DFT results

HfZr2CoNi2Al3 in Amm2 (-1% biaxial strain in the (001) plane) was studied in SOGGA, where its volume equals 15 Å³/atom. ZrRuCoGa in F$\bar{4}$3m, No. 216 was studied in HISS, where its volume equals 14 Å³/atom. ordered GaSb$_{0.5}$As$_{0.5}$ in Ima2, No. 46 was studied in MACE-MPA-0 (machine-learned potential), where its volume equals 29 Å³/atom. Within DFT-LDA, CaRhFeP$_{2}$ in I$\bar{4}$m2, No. 119 is found to have a volume of 14 Å³/atom. Föppl-structure LiO (uniaxially strained by -0.75% along [1$\bar{1}$00]) was studied in MACE-MPA-0 (machine-learned potential), where its volume equals 9 Å³/atom. In the lab, unstrained LiO (P63/mmc) shows a volume of 8.37 Å³/atom (diffraction). Within r2SCAN+rVV10, MoSn2Se3Te3 in P3m1 is found to have a volume of 27 Å³/atom. C20H14N2S6 in P21/c was studied in rVV10, where its volume equals 12 Å³/atom. As measured, it has a volume of 12.11 Å³/atom (271 K, diffraction). Within PET-MAD-S 1.6 (machine-learned potential), C11b Cr2Al in I4/mmm (-2% uniaxial strain along [100]) is found to have a volume of 12 Å³/atom.